Computed values

Be2GaPN4 (space group Pc, #7) was studied in an optimally tuned hybrid (PBE-based, with a spin-orbit correction), where its theoretical difference between the minimum direct gap and the fundamental gap with the optimally tuned hybrid functional equals 0.08 eV. manganese aluminum (space group C2/m, #12) was studied in DFT (r2SCAN), where its modulus of elasticity in shear equals 78 GPa and its elastic modulus (E) equals 183 GPa. Within r2SCAN+rVV10, CsYZnTe3 (space group Cmcm) is found to have a modulus of elasticity in shear of 15 GPa and an elastic modulus (E) of 36 GPa. Within r2SCAN+rVV10, Cd(SH)Br (space group P6_3mc, #186) is found to have a net magnetic moment μ of 0.00 μ_B/atom. Within DFT (r2SCAN), the (10-11) facet of MgZn2-type CeOs2 is found to have an E_surf of 2.05 J/m². Within DFT (r2SCAN), Ti11SnO24 (space group P-31m, #162) is found to have an enthalpy of formation of -3.16 eV atom⁻¹. The (0001) facet of In2Ta3S6 (space group P-62m, #189) was studied in DFT (r2SCAN), where its E_surf equals 0.02 J/m². SbB3O6 (space group Cmc2_1, #36) was studied in DFT (r2SCAN), where its D_calc equals 3.21 g/cm^3, its energy relative to the most stable decomposition products equals 42 meV/atom and its crystal binding energy relative to isolated atoms equals 6.06 eV atom⁻¹. Y5Ru3 (space group P6_3/mcm, #193) was studied in DFT-PBEsol, where its theoretical energy gap equals 0.00 eV. Ta4Fe3CoSi4 (space group Pm) was studied in r2SCAN+rVV10, where its site magnetic moment (max.) equals 2.13 μ_B, its magnetization equals 0.15 T and its absolute spin polarisation at the Fermi level equals 11 %. V2Mo2O11 (space group P21/m) was studied in DFT (r2SCAN), where its enthalpy of formation equals -2.23 eV atom⁻¹. The (001) facet of Ir6Pt2B8I (space group C2/m, #12) was studied in DFT (r2SCAN), where its electron work function equals 4.96 eV. Within DFT (r2SCAN), Zr16N17 (space group P-1) is found to have a modulus of elasticity in shear of 158 GPa and an elastic modulus (E) of 391 GPa. La5RhSb4 (space group P4/nmm) was studied in r2SCAN+rVV10, where its average volume per atom equals 33.1 Å³/atom. Within DFT (r2SCAN), Ti4Ni3Pd9 (space group Amm2, #38) is found to have an enthalpy of formation of -0.58 eV atom⁻¹. Within DFT (r2SCAN), Mg6O5(O2) (space group P-3m1) is found to have a D_calc of 3.50 g/cm^3, an energy relative to the most stable decomposition products of 63 meV/atom and a crystal binding energy relative to isolated atoms of 5.00 eV atom⁻¹. K3Hf4Ti8N16 (space group R3m, #160) was studied in DFT (r2SCAN), where its enthalpy of formation equals -1.58 eV atom⁻¹. Nb2CuZn2Al (space group C2/m, #12) was studied in DFT (r2SCAN), where its enthalpy of formation equals -0.29 eV atom⁻¹. Within DFT (r2SCAN), ScZr2NbN4 (space group P6_3/mmc, #194) is found to have a bulk modulus B of 263 GPa. dysprosium oxide (space group R-3c, #167) was studied in DFT (r2SCAN), where its average volume per atom equals 14.5 Å³/atom. When Dy2O3 (Ia-3) is measured, the volume is 15.01 Å³/atom (diffraction). Within DFT (r2SCAN), the (101) facet of Ga3BO6 (space group Pnma, #62) is found to have an ionization energy of 7.29 eV. The (011) surface of MnP-type PdGe (space group Pnma) was studied in RPBE (remark: on (011), nearest to Ge and Pd), where its dissociative chemisorption energy of CH4 with fragments on neighbouring sites at the RPBE level equals 0.76 eV. Within DFT-PBEsol, Hf3Hg2N2 (space group R-3m, #166) (compare: mixture) is found to have a PBEsol equilibrium volume of 15.53 Å³/atom and an E_form at the PBEsol level of -1.141 eV atom⁻¹. Within DFT (r2SCAN), the (103) facet of NaY2OF5 (space group I-4m2, #119) is found to have an E_surf of 0.65 J/m².